{"compound": "YCuAs2", "space_group": "P4/nmm", "method": "PBEsol", "E_form [eV atom⁻¹]": -0.88}
{"compound": "CuGaI3Br", "space_group": "No. 8", "method": "PET-OMAD-S (machine-learned potential)", "remark": "doubtful: it includes the strain energy of another functional's geometry", "E_form [eV atom⁻¹]": -0.46}
{"compound": "In6AlGaAs4Sb4", "space_group": "No. 6", "method": "PBE", "E_form [eV atom⁻¹]": -0.19}
{"compound": "GeSiCSn", "space_group": "No. 156", "method": "r²SCAN", "E_form [eV atom⁻¹]": 0.38}
{"compound": "Ga2Al2SbAs3", "space_group": "No. 160", "method": "PBEsol", "E_form [eV atom⁻¹]": -0.27}
{"compound": "BiOBr", "space_group": "Pnma", "experiment": "BiOBr (P4/nmm): formation enthalpy = -297 kJ/mol", "method": "SevenNet-0 (machine-learned potential)", "E_form [eV atom⁻¹]": -1.13}
{"compound": "cobalt distannide", "space_group": "No. 140", "method": "MACE-MPA-0 (machine-learned potential)", "E_form [eV atom⁻¹]": -0.07}
{"compound": "ZrV2H4", "space_group": "I41/a", "method": "r²SCAN", "remark": "doubtful: it includes the strain energy of another functional's geometry", "E_form [eV atom⁻¹]": -0.37}
{"compound": "In2AlGaO6", "space_group": "No. 146", "method": "PBEsol", "E_form [eV atom⁻¹]": -2.03}
{"compound": "PtPdNi2SiGe3", "space_group": "No. 6", "method": "PBE", "remark": "doubtful: it includes the strain energy of another functional's geometry", "E_form [eV atom⁻¹]": -0.40}
{"compound": "Ti3NbN4", "space_group": "No. 139", "method": "PBE", "E_form [eV atom⁻¹]": -1.57}
{"compound": "diantimony triselenide", "space_group": "No. 62", "experiment": "formation enthalpy = -127.9 kJ/mol (powder, 298.15 K, direct-synthesis block calorimetry)", "method": "PBE+D3(BJ)", "E_form [eV atom⁻¹]": -0.27}
{"compound": "HfZrSeS5", "space_group": "Pm", "system": "sheet, 1 layer", "method": "PBE+D3(BJ)", "E_form [eV atom⁻¹]": -1.29}
{"compound": "eta-AuSn4", "space_group": "No. 68", "experiment": "AuSn4 (η, Aea2): formation enthalpy = -38.7 kJ/mol (273 K)", "method": "r²SCAN", "remark": "doubtful: it includes the strain energy of another functional's geometry", "E_form [eV atom⁻¹]": 0.02}
{"compound": "BiSbSeTe2", "space_group": "No. 10", "system": "2D slab, 1 monolayer", "method": "PBE+D3", "remark": "doubtful: it includes the strain energy of another functional's geometry", "E_form [eV atom⁻¹]": -0.18}
{"compound": "Fe2Ni3", "space_group": "No. 71", "method": "PBEsol", "remark": "doubtful: it includes the strain energy of another functional's geometry", "E_form [eV atom⁻¹]": -0.04}
{"compound": "ordered Sc0.75In0.25N", "space_group": "No. 47", "method": "r²SCAN", "E_form [eV atom⁻¹]": -1.60}
{"compound": "NbW2S6", "space_group": "No. 8", "method": "PBE", "remark": "doubtful: it includes the strain energy of another functional's geometry", "E_form [eV atom⁻¹]": -0.87}
{"compound": "Cs2Ga2Br3Cl3", "space_group": "No. 42", "method": "MACE-MPA-0 (machine-learned potential)", "remark": "doubtful: it relaxed to a cell whose proportions differ from the given one's by over 8%", "E_form [eV atom⁻¹]": -1.44}
{"compound": "Hf3Zr2Sn", "space_group": "No. 25", "method": "r²SCAN", "remark": "doubtful: it includes the strain energy of another functional's geometry", "E_form [eV atom⁻¹]": -0.12}
{"compound": "InSbSTe2", "space_group": "No. 160", "method": "PBE+D3(BJ)", "E_form [eV atom⁻¹]": -0.28}
{"compound": "Hf2SSe2Te", "space_group": "P3m1", "method": "r²SCAN", "remark": "doubtful: it includes the strain energy of another functional's geometry", "E_form [eV atom⁻¹]": -1.47}
{"compound": "In3Al2GaP3As3", "space_group": "No. 157", "method": "PBE", "E_form [eV atom⁻¹]": -0.31}
{"compound": "bismuth(III) bromide", "space_group": "No. 12", "experiment": "BiBr3 (P21/c): formation enthalpy = -63 kcal/mol, or -0.683 eV/atom (298 K)", "method": "r²SCAN+D3(BJ)", "remark": "doubtful: it includes the strain energy of another functional's geometry", "E_form [eV atom⁻¹]": -1.04}
{"compound": "Ba3Al3SiGe2", "space_group": "R32", "method": "r²SCAN+rVV10", "remark": "doubtful: it includes the strain energy of another functional's geometry", "E_form [eV atom⁻¹]": -0.55}
{"compound": "Al4P3As", "space_group": "R3m", "method": "PBE", "E_form [eV atom⁻¹]": -0.59}
{"compound": "In4Ga4AsP7", "space_group": "No. 6", "method": "r²SCAN", "E_form [eV atom⁻¹]": -0.42}
{"compound": "hexagonal chromium disilicide", "experiment": "formation enthalpy = -80 kJ/mol (298 K)", "method": "r²SCAN", "E_form [eV atom⁻¹]": -0.24}
{"compound": "PbZr3O8", "space_group": "Cmmm", "method": "TPSS", "remark": "doubtful: it includes the strain energy of another functional's geometry", "E_form [eV atom⁻¹]": -2.79}
{"compound": "beta-nickel monohydride", "experiment": "formation enthalpy = -4.4 kJ/mol", "method": "PBE", "E_form [eV atom⁻¹]": -0.04}
{"compound": "ordered AlP0.5As0.5", "space_group": "No. 8", "method": "MACE-MPA-0+D3(BJ) (machine-learned potential)", "E_form [eV atom⁻¹]": -0.50}
{"compound": "Nb4P4SeS3", "space_group": "No. 5", "method": "PBEsol", "E_form [eV atom⁻¹]": -0.92}